Simulation summary

At the DFT (PBEsol) level, ScIn2N3 (Cmc21, orthorhombic) shows a volume of 15.2 Å³/atom. At the MACE-MPA-0 (machine-learned potential) level, ZrTi2N2O (I4mm, tetragonal) ((100) plane strained biaxially by +0.5%) shows a volume of 10.9 Å³/atom. According to DFT (PBE), ScNbN2O (Cmmm) (+2% uniaxial strain along [010]) has a volume of 16.6 Å³/atom. At the DFT (PBE) level, CdCoO2 (Pmmm, orthorhombic) shows a volume of 11.9 Å³/atom. According to MEAM (force field), CoCu3 (R-3m, rhombohedral) ((11-20) plane strained biaxially by -3%) has a volume of 11.4 Å³/atom. At the DFT (PBE) level, In2GaAlS6 (R3, rhombohedral) shows a volume of 20.4 Å³/atom. According to DFT-LDA, 1T-SnSe2 (P-3m1) (-1% biaxial strain in the (0001) plane) has a volume of 24.5 Å³/atom. In experiments on unstrained SnSe2 (P-3m1), the volume is 25.73 Å³/atom (diffraction). According to MACE-MPA-0 (machine-learned potential), MoNbCN (R3m, rhombohedral) (pressurized to 12 GPa) has a volume of 10.3 Å³/atom. At the DFT (PBE) level, C11b MoSi2 (uniaxially strained by +2.4% along [001]) shows a volume of 13.8 Å³/atom. Experimentally, unstrained MoSi2 (I4/mmm) has a volume of 13.42 Å³/atom (diffraction). At the DFT-LDA level, BaSrHfTiO6 (F-43m, cubic) shows a volume of 12.7 Å³/atom. At the DFT (PBE) level, BC2P (P2221) (-3.6% uniaxial strain along [100]) shows a volume of 8.2 Å³/atom. According to MACE-MPA-0+D3(BJ) (machine-learned potential), ZnGeN2 (R3m, rhombohedral) has a volume of 11.8 Å³/atom. When ZnGeN2 (Pna21) is measured, the volume is 11.40 Å³/atom (diffraction). At the DFT (PBE) level, Ti2IrPtSi4 (Pm, monoclinic) (uniaxially strained by +0.5% along [010]) shows a volume of 14.7 Å³/atom. At the DFT (PBEsol) level, CaTiCd4Sb4 (P2/m, monoclinic) (uniaxially strained by +1.2% along [010]) shows a volume of 26.0 Å³/atom. At the PET-OMAD-S (machine-learned potential) level, PbGeTi2O6 (P4/mmm, tetragonal) (pressurized to 20 GPa) shows a volume of 10.7 Å³/atom. At the DFT-LDA level, Li8SnO6 (P63cm, hexagonal) shows a volume of 9.3 Å³/atom. As measured, Li8SnO6 (R-3) has a volume of 8.77 Å³/atom (diffraction). At the DFT (PBEsol) level, smithsonite (ZnCO3) (R-3c, rhombohedral) (uniaxially strained by -2.4% along [0001]) shows a volume of 9.2 Å³/atom. As measured, unstrained ZnCO3 (R-3c) has a volume of 9.39 Å³/atom (diffraction). According to DFT-LDA, PbGe3 (P3m1, trigonal) has a volume of 26.1 Å³/atom. At the WC level, CoNiGeSi (P21, monoclinic) ((001) plane strained biaxially by -1.6%) shows a volume of 11.4 Å³/atom. According to DFT (PBEsol), TiRu (P4/nmm, tetragonal) has a volume of 14.5 Å³/atom. In the lab, TiRu (Pm-3m) shows a volume of 14.42 Å³/atom (diffraction). According to r2SCAN meta-GGA, HfWN2 (P4/mmm) has a volume of 10.8 Å³/atom. According to r2SCAN meta-GGA, body-centered cubic Mg has a volume of 22.5 Å³/atom. Experiment gives Mg (P63/mmc) a volume of 23.24 Å³/atom (diffraction). At the DFT-LDA level, Al3Sb2As (I-4m2, tetragonal) shows a volume of 26.3 Å³/atom. According to PET-MAD-S 1.6 (machine-learned potential), In5P2As3 (Imm2, orthorhombic) ((010) plane strained biaxially by +2%) has a volume of 28.0 Å³/atom.